DFT results

formula & space group & theory & remark & result & lab value \\
\hline
ilmenite-type ZnTiO3 & R-3 & vdW-DF3-opt2 & - & formation energy -2.59 eV per atom & formation enthalpy -309.1 kcal/mol (298 K) \\
BaCuSb$_2$ & P4/nmm & r2SCAN+rVV10 & - & ratio of the second-greatest to the greatest of the three principal plasma energies 1 & - \\
AlVO$_4$ & I4$_1$/a & DFT-r2SCAN & - & electronic permittivity 3.56; lowest optical vibration at Γ 77 cm⁻¹; highest vibration at Γ, with the longitudinal shift 992 cm⁻¹; mean frequency of the polar vibrations 391 cm⁻¹ & - \\
PbO & P2$_1$3 & r2SCAN+rVV10 & - & density 9.76 g/cm³; energy above competing phases 52 meV/atom; cohesive energy 4.19 eV/atom & PbO (litharge, P4/nmm): density 9.36 g/cm³; PbO (red, P4/nmm): cohesive energy 3.4214 eV per atom (0 K) \\
Li$_3$AlAs$_2$ & Ibam & DFT-r2SCAN & - & net magnetic moment 0.00 μB per atom & - \\
WO$_3$ & Ima2 & r2SCAN+U & - & density 7.11 g/cm³ & WO3 (P21/c): density 7.16 g/cm³ \\
Ti2TaS3 & P-6m2 & DFT-r2SCAN & - & energy above competing phases 97 meV/atom; states at Fermi level 0.50 per eV per atom & - \\
PtBi$_2$ & Fm$\bar{3}$m & DFT-r2SCAN & - & calculated band gap 0.00 eV & PtBi2 (Pa-3): band gap 0 eV (a metal, no gap) \\
Li$_2$SnSb$_2$ & I$\bar{4}$2d & DFT-r2SCAN & - & volume 29.0 Å³ per atom & - \\
AuSeCl & P2$_1$/c & r2SCAN+D4 & - & net magnetic moment 0.00 μB per atom & - \\
LiPd$_2$Cu & R$\bar{3}$m & DFT-r2SCAN & - & density 8.66 g/cm³; energy above competing phases 71 meV/atom; cohesive energy 3.65 eV/atom; states at Fermi level 0.39 per eV per atom & - \\
SrLuTcH6 & R3m & DFT-r2SCAN & - & formation energy -0.55 eV per atom & - \\
Na$_3$TlPt$_2$Se$_4$ & P2$_1$ & DFT-r2SCAN & - & formation energy -0.83 eV per atom & - \\
Pb3TiO6 & Cm & DFT-r2SCAN & without LO-TO splitting & highest zone-center phonon frequency 805 cm⁻¹ & - \\
LiCoSi & P4/nmm & DFT-r2SCAN & - & states at Fermi level 0.25 per eV per atom & - \\
HgCdI$_4$ & P$\bar{4}$m2 & DFT-r2SCAN & - & mean electron mass within the layers in r2SCAN 0.27 mₑ & - \\